With PET-MAD-S 1.6 (machine-learned potential), we obtain for delta′-Ti2N (space group I41/amd) (-0.8% biaxial strain in the (001) plane) a cell volume per atom of 12.4 Å³ per atom. In experiments on unstrained Ti2N (I41/amd), the volume is 12.58 Å³/atom (diffraction). With SevenNet-l3i5 (machine-learned potential), we obtain for LaGeNO2 (space group No. 24) a lowest q = 0 optical phonon frequency ν_opt (minus sign if imaginary) of -194.1 cm-1. Calculations on β-quartz SiO2 with DFT-r2SCAN yield an a-axis lattice constant of 5.062 Å, a c-axis lattice parameter of 5.544 Å, a density of 2.433 g/cc, a nearest-neighbor distance averaged over all atoms of 1.609 Å, a min. Si–1NN distance of 1.609 Å and a longest Si–neighbour distance in the first coordination sphere of 1.609 Å. In experiments on it, a = 5.01, c = 5.47 Å (β-quartz, high-temperature phase) and the density is 2.52 g/cm³ (high quartz, theoretical density, high-temperature phase). Calculations on ZrMg4SiO8 (space group No. 12) with DFT-PBEsol yield an average distance from the Si site to its 6 nearest neighbors of 1.856 Å. Calculations on SnZrS4 (space group No. 156) with r2SCAN+rVV10 yield a calculated smallest direct gap of 1.817 eV. With RPBE, we obtain for ZrHf4C2N3 (space group No. 44) (ε_biax = +3% in the (001) plane) an electronic density of states near the Fermi level (within about 0.2 eV) of 0.247 states/eV per atom. With EAM (force field), we obtain for AlCu2Ag2 (space group No. 160) (+1.2% [0001] uniaxial strain) a cell volume per atom of 15.2 Å³ per atom. With DFT-PBE, we obtain for rock-salt HfN (space group Fm-3m) (+3.6% biaxial strain in the (111) plane, other dimensions held) an electronic density of states near the Fermi level (within about 0.2 eV) of 0.324 states/eV per atom, a mean carrier speed at the Fermi energy of 10.22 10⁵ m/s and a mean biaxial stress (tension positive) of 18.86 GPa.